Calculated properties

With SG4, we obtain for CaZnGa [P6_3/mmc, #194] (at 0.5 GPa) a cell volume per atom of 20.3 Å3/atom. Calculations on Ti3MoSi2 [Fmm2, #42] (-1% uniaxial strain along [010]) with r2SCAN+SOC yield a cell volume per atom of 15.0 Å3/atom. Calculations on AuIn [P63/mmc] with r2SCAN yield a cell volume per atom of 22.4 Å3/atom. Calculations on Ba4PdP [P2/m, #10] with SevenNet-0 (machine-learned potential) yield a cell volume per atom of 52.6 Å3/atom. With PET-OMAD-S (machine-learned potential), we obtain for fluorite-type PtSn2 [Fm-3m, #225] (+1.2% biaxial strain in the (110) plane) a cell volume per atom of 22.5 Å3/atom. In experiments on unstrained PtSn2 (Fm-3m), the volume is 22.19 Å³/atom (diffraction). Calculations on zinc-blende gallium(III) nitride [F-43m, #216] (at 12 GPa) with r2SCAN yield a cell volume per atom of 10.8 Å3/atom. As measured, GaN (P63mc) at ambient pressure has a volume of 11.52 Å³/atom (diffraction). Calculations on BeSiBiSb [Cc, #9] with AM05 yield a cell volume per atom of 25.7 Å3/atom. Calculations on InGa2AlAs4 [I-42m, #121] with r2SCAN+SOC yield a cell volume per atom of 24.1 Å3/atom. With r2SCAN+SOC, we obtain for CsK2Cu3As2 [R-3m, #166] (at 4 GPa) a cell volume per atom of 23.2 Å3/atom. With MS0, we obtain for TiRh2Sn [Fmmm, #69] a cell volume per atom of 15.3 Å3/atom. Calculations on Mn2CdSi [P4/mmm] with r2SCAN (remark: doubtful) yield a cell volume per atom of 14.2 Å3/atom. With r2SCAN, we obtain for Ti3Si [Pm-3n, #223] a cell volume per atom of 15.5 Å3/atom.